First-principles data

ordered Al₀.₂₅In₀.₂₅Ga₀.₅As₀.₇₅Sb₀.₂₅ (#38) | r²SCAN+SOC | volume 25.7 Å³ per atom
AgCuS (#194) | DFT-r2SCAN | volume 16.5 Å³ per atom [expt.: AgCuS (Pmc21): volume 17.63 Å³/atom (120 K, diffraction)]
Sr₂Ir₃Cu (#166) | DFT-PBEsol | volume 18.3 Å³ per atom
PdCu₃ (#194) | DFT-r2SCAN | volume 12.4 Å³ per atom [expt.: PdCu3 (P4/mmm): volume 12.50 Å³/atom (diffraction)]